Calculated properties

Q: What does DFT (PBEsol) give for a Rb-on-Cs substitution (Rb$_\text{Cs}$) in Cs$_{2}$PtF$_{4}$Cl$_{2}$ (#139) (1 of 8 replaced)?
A: The computed largest gap near E$_{F}$ is 1.976 eV and the computed electronic gap between occupied and empty levels is 1.976 eV.

Task: estimate the HSE06 hybrid DFT result for neutral antisite vanadium on the In sublattice in Mg$_{2}$InVO$_{6}$ (#146) (40-atom host supercell).
Answer: computed largest gap near E$_{F}$ 1.871 eV, computed electronic gap between occupied and empty levels 0.000 eV, net spin magnetization integrated over the cell 2 μ_B and maximum local spin moment 0.670 μ_B

Q: What does DSH give for Al$_{6}$BAs$_{7}$ (#160)?
A: The computed largest gap near E$_{F}$ is 1.169 eV and the computed electronic gap between occupied and empty levels is 1.169 eV.

Task: estimate the r2SCAN meta-GGA result for a Ga-on-Mg substitution (Ga$_\text{Mg}$) in CaMgTi$_{2}$O$_{6}$ (#146) (1 of 4 replaced).
Answer: computed largest gap near E$_{F}$ 3.801 eV and computed electronic gap between occupied and empty levels 0.028 eV

Q: What does HSEsol give for a S-on-O substitution (S$_\text{O}$) in SrZnC$_{2}$O$_{6}$ (#148) (S doping level: 2.38%)?
A: The computed largest gap near E$_{F}$ is 5.127 eV and the computed electronic gap between occupied and empty levels is 5.127 eV.

Q: What does DFT-LDA give for O substituting for N in CaSnN2 (I-42d) (1 in 16)?
A: The computed largest gap near E$_{F}$ is 1.604 eV and the computed electronic gap between occupied and empty levels is 0.000 eV.
In the lab, undoped CaSnN2 (R-3m) shows a band gap of 2.3 eV (UV-vis diffuse reflectance).

Q: What does DD-RSH-CAM give for In substituting for Sn in SrSnF6 (Fm-3m) (1 in 4)?
A: The computed largest gap near E$_{F}$ is 6.578 eV, the net spin magnetization integrated over the cell is 1 μ_B and the maximum local spin moment is 0.148 μ_B.

Q: What does HSE06 hybrid DFT give for a neutral Br vacancy in Cs2PtCl2Br2 (Pmm2) (28-atom cell)?
A: The computed largest gap near E$_{F}$ is 2.394 eV, the computed electronic gap between occupied and empty levels is 2.394 eV, the net spin magnetization integrated over the cell is 1 μ_B and the maximum local spin moment is 0.587 μ_B.

Q: What does DD-r²SCANH give for a Cs-on-K substitution (Cs$_\text{K}$) (9-fold site) in Ruddlesden-Popper K$_{3}$Ni$_{2}$F$_{7}$ (1 of 6 replaced) (remark: not the ground state)?
A: The computed largest gap near E$_{F}$ is 9.597 eV, the computed electronic gap between occupied and empty levels is 9.597 eV, the net spin magnetization integrated over the cell is 8 μ_B and the maximum local spin moment is 1.862 μ_B.

Q: What does HSE06 hybrid DFT give for MgBeSi$_{2}$As$_{4}$ (#82)?
A: The computed largest gap near E$_{F}$ is 1.839 eV and the computed electronic gap between occupied and empty levels is 1.839 eV.

Task: estimate the DFT (PBEsol) result for a S-on-O substitution (S$_\text{O}$) in ferroelectric lithium niobate (1 of 24 replaced).
Answer: computed largest gap near E$_{F}$ 2.014 eV and computed electronic gap between occupied and empty levels 2.014 eV
Measurements on undoped LiNbO3 (R3c) find an optical gap of 3.91 eV (UV absorption edge at an absorption coefficient of 20 cm-1).

Q: What does DD-RSH-CAM give for a Ni-on-Cu substitution (Ni$_\text{Cu}$) in SrCu$_{2}$O$_{4}$ (#88) (1 of 8 replaced)?
A: The computed largest gap near E$_{F}$ is 1.512 eV, the computed electronic gap between occupied and empty levels is 1.512 eV, the net spin magnetization integrated over the cell is 1 μ_B and the maximum local spin moment is 1.156 μ_B.

Q: What does HSE06 hybrid DFT give for an Au-on-Zn substitution (Au$_\text{Zn}$) in chalcopyrite zinc silicon arsenide (1 of 16 replaced)?
A: The computed largest gap near E$_{F}$ is 1.427 eV and the computed electronic gap between occupied and empty levels is 0.000 eV.
As measured, undoped ZnSiAs2 (chalcopyrite, I-42d) has a band gap of 1.7 eV (300 K, direct).

Task: estimate the B3LYP result for Cd$_{4}$Zn$_{2}$S$_{5}$Te (#1).
Answer: computed largest gap near E$_{F}$ 1.501 eV and computed electronic gap between occupied and empty levels 1.501 eV

Q: What does N12-SX give for a W-on-U substitution (W$_\text{U}$) in η-uranium trioxide (1 of 8 replaced)?
A: The computed largest gap near E$_{F}$ is 4.084 eV and the computed electronic gap between occupied and empty levels is 4.084 eV.
When undoped UO3 (phase not stated) is measured, the band gap is 2.3 eV.

Q: What does HSE06 hybrid DFT give for the neutral Mg vacancy (V$_\text{Mg}$) in MgZn$_{5}$O$_{6}$ (#115) (48-atom host supercell)?
A: The computed largest gap near E$_{F}$ is 1.252 eV, the computed electronic gap between occupied and empty levels is 0.859 eV, the net spin magnetization integrated over the cell is 2 μ_B and the maximum local spin moment is 0.455 μ_B.

Q: What does HSE06 hybrid DFT give for Ba2BiTaO6 (R-3)?
A: The computed largest gap near E$_{F}$ is 3.613 eV and the computed electronic gap between occupied and empty levels is 3.613 eV.
As measured, Ba2BiTaO6 (R-3) has a band gap of 3.2 eV (film, 40 nm, optical absorption).

Q: What does HSE06 hybrid DFT give for Ag$_{2}$ZnCl$_{4}$ (#82)?
A: The computed largest gap near E$_{F}$ is 3.847 eV and the computed electronic gap between occupied and empty levels is 3.847 eV.

Q: What does RS-DDH give for BaSr$_{3}$S$_{4}$ (#123)?
A: The computed largest gap near E$_{F}$ is 3.889 eV and the computed electronic gap between occupied and empty levels is 3.889 eV.

Task: estimate the HSE06 hybrid DFT result for Sb substituting for Bi in Bi6TeO12 (R-3) (1 in 12).
Answer: computed largest gap near E$_{F}$ 3.662 eV and computed electronic gap between occupied and empty levels 3.662 eV

Q: What does HSE06 hybrid DFT give for a Cl-on-Te substitution (Cl$_\text{Te}$) (site 1 of 7) in Cd$_{4}$Hg$_{3}$Te$_{7}$ (#8) (1 of 21 replaced)?
A: The computed largest gap near E$_{F}$ is 0.279 eV and the computed electronic gap between occupied and empty levels is 0.000 eV.

Q: What does HISS give for a Li-on-Na substitution (Li$_\text{Na}$) in double perovskite NaLa$_{2}$RuO$_{6}$ (1 of 4 replaced) (remark: not the ground state)?
A: The computed largest gap near E$_{F}$ is 3.373 eV, the computed electronic gap between occupied and empty levels is 3.373 eV, the net spin magnetization integrated over the cell is 12 μ_B and the maximum local spin moment is 1.919 μ_B.

Q: What does HSE06 hybrid DFT give for an Al-on-Sn substitution (Al$_\text{Sn}$) (site 1 of 2) in NaLiSn$_{2}$Br$_{6}$ (#146) (1 of 6 replaced)?
A: The computed largest gap near E$_{F}$ is 1.868 eV, the computed electronic gap between occupied and empty levels is 1.868 eV, the net spin magnetization integrated over the cell is 1 μ_B and the maximum local spin moment is 0.349 μ_B.

Task: estimate the CAM-B3LYP result for the neutral Ni vacancy (V$_\text{Ni}$) (site 1 of 3) in Ba$_{6}$Ni$_{5}$O$_{15}$ (#155) (26-atom host supercell) (remark: doubtful: the run may have ended in a false, metastable or unconverged electronic or spin state).
Answer: computed largest gap near E$_{F}$ 1.855 eV, computed electronic gap between occupied and empty levels 1.561 eV and maximum local spin moment 0.323 μ_B

Q: What does HISS give for a Se-on-Zn substitution (Se$_\text{Zn}$) in lithium niobate-type zinc metagermanate (1 of 8 replaced) (remark: doubtful)?
A: The computed largest gap near E$_{F}$ is 2.249 eV.

Q: What does r2SCAN meta-GGA give for Ag$_{2}$PtF$_{6}$ (#148)?
A: The computed largest gap near E$_{F}$ is 2.405 eV and the computed electronic gap between occupied and empty levels is 2.405 eV.

Q: What does N12-SX give for CdZnO$_{2}$ (#122)?
A: The computed largest gap near E$_{F}$ is 1.532 eV and the computed electronic gap between occupied and empty levels is 1.532 eV.

Q: What does DSH give for a Hf-on-Zr substitution (Hf$_\text{Zr}$) in ZrSn$_{2}$O$_{6}$ (#162) (1 of 6 replaced)?
A: The computed largest gap near E$_{F}$ is 6.137 eV and the computed electronic gap between occupied and empty levels is 6.137 eV.

Q: What does TPSSh give for an Al-on-Ga substitution (Al$_\text{Ga}$) (site 3 of 3) in InGa$_{7}$Sb$_{8}$ (#42) (Al doping level: 14.3%)?
A: The computed largest gap near E$_{F}$ is 0.698 eV and the computed electronic gap between occupied and empty levels is 0.698 eV.

Task: estimate the AK13 result for Mg substituting for Ga (site 3 of 3) in Ga5AlP6 (P-4m2) (1 in 20).
Answer: computed largest gap near E$_{F}$ 2.454 eV and computed electronic gap between occupied and empty levels 0.000 eV

Task: estimate the DFT-LDA result for ScIn$_{2}$AlN$_{4}$ (#156).
Answer: computed largest gap near E$_{F}$ 1.092 eV and computed electronic gap between occupied and empty levels 1.092 eV

Q: What does HSE06 hybrid DFT give for a Sn-on-In substitution (Sn$_\text{In}$) (site 2 of 3) in In$_{3}$GaAl$_{2}$As$_{6}$ (#8) (1 of 9 replaced)?
A: The computed largest gap near E$_{F}$ is 0.933 eV and the computed electronic gap between occupied and empty levels is 0.000 eV.